GAM run on PdIr2Si2 (P4/mbm) finished: energy of formation = -0.9 eV/atom
DFT-r2SCAN run on Be2FrBO3F2 (R32) finished: lattice constant a = 4.464 Å, lattice constant c = 22.02 Å, density = 4.428 g/cm³, mean distance to the nearest neighbour = 1.629 Å, shortest distance from Fr to its first shell of neighbours = 3.028 Å, longest distance from Fr to its first shell of neighbours = 3.028 Å
DFT-PBEsol run on CuNa5Sb2 (R-3m) finished: lowest optical phonon at the zone centre (negative if imaginary) = 36.98 cm⁻¹
DFT-PBEsol run on In2Co2Sr (I4/mmm), in the SrIr2In2 lattice finished: net moment = 0.4 μB/atom
vdW-DF run on AgZnZr (P4/nmm) finished: density of states within about 0.2 eV of the Fermi level = 0.626 states/eV per atom
r2SCAN+D3(BJ)-ATM run on ordered In1.5Ga0.5S3 (R3) finished: hole mass (harmonic mean over directions) = 0.684 m_e
DFT-HSE06 run on AuAl (P63/mmc) (remark: doubtful: it includes the strain energy of another functional's geometry) finished: energy of formation = -0.3 eV/atom; vs experiment: AuAl (β): formation enthalpy = -77.4 kJ/mol
DFT-r2SCAN run on MoSi2-type Ti2Pd (I4/mmm) finished: energy of formation = -0.5 eV/atom
DFT-r2SCAN run on TiAu2 (I4/mmm), -1.2% biaxial strain in the (100) plane finished: net moment = 0.2 μB/atom
DFT-r2SCAN run on inverse Heusler GaNiFe2 finished: volume = 12 Å³/atom; vs experiment: GaNiFe2 (Fm-3m): volume = 12.07 Å³/atom (diffraction)
DFT-PBEsol run on Zr2Ni4ZnAl (P-3m1) finished: phonon-limited resistivity at 300 K = 23 μΩ cm
PET-OMAD-S (machine-learned potential) run on BaVSbO6 (P312) finished: bulk modulus = 90 GPa
DFT-PBEsol run on Y2Rh2Sb (Immm) finished: longitudinal speed of sound in a polycrystal = 4.582 km/s, transverse speed of sound in a polycrystal = 2.138 km/s, elastic Debye temperature = 261.5 K
DFT-r2SCAN run on gamma-triphosphorus pentanitride (Imm2), uniaxial strain ε = -3% along [100] finished: lattice constant a = 2.533 Å, lattice constant b = 12.91 Å, lattice constant c = 4.438 Å, density = 3.729 g/cm³, mean distance to the nearest neighbour = 1.658 Å, shortest distance from N to its first shell of neighbours = 1.555 Å; vs experiment: P3N5 (Imm2): a = 2.613 Å (powder XRD, on the paper's own axes); unstrained P3N5 (γ, Imm2): density = 3.65 g/cm³
DFT-PBEsol run on Cd3Sc3As3Se2S (Cm) (remark: doubtful: it relaxed to a cell whose proportions differ from the given one's by over 8%) finished: hole mass (harmonic mean over directions) = 1.611 m_e, shear modulus (Hill average) = 10.15 GPa, Young's modulus (Hill average) = 28.69 GPa, highest zone-centre vibration of the computed cell = 324.8 cm⁻¹, energy of mixing from CdScAsS and CdScAsSe in the R3m structure = -0.099 meV/atom, Poisson's ratio (Hill average) = 0.414
DFT-PBEsol run on Cd3SSe2 (Cmc2_1), in the Hg3SSe2 lattice finished: mean distance to the nearest neighbour = 2.581 Å, mean distance from the Cd site to its 4 nearest neighbours = 2.619 Å
DFT-HSE06 run on vacancy-ordered double perovskite cesium hexachlorogermanate (Fm-3m) finished: energy of formation = -1.5 eV/atom; vs experiment: formation enthalpy = -1451 kJ/mol (single crystal, 298 K)
HSE03 run on CuLuSrS3 (Cmcm) finished: highest zone-centre vibration of the computed cell = 300.0 cm⁻¹
DFT-PBEsol run on RhCdTlF6 (P312) finished: lowest optical phonon at the zone centre (negative if imaginary) = 49.03 cm⁻¹, mean electronic relative permittivity = 2.936, long-wavelength refractive index (mean over directions) = 1.713
MS-PBEl run on TiHf2Te3H6 (Cm) finished: volume = 13 Å³/atom
DFT-HSE06 run on Mg2BeO3 (Imm2) finished: calculated smallest direct gap = 5.856 eV
r2SCAN+SOC run on IrRuY (Imma), biaxial ε_∥ = +1.5%, (001) plane finished: volume = 18 Å³/atom
DFT-HSE06 run on Sr2Ag2PAs (P-6m2) finished: mean electron mass = 0.06 m_e
DFT-PBEsol run on Na2YBiTe4 (P2/m), +1% biaxial strain in the (100) plane finished: calculated smallest direct gap = 1.435 eV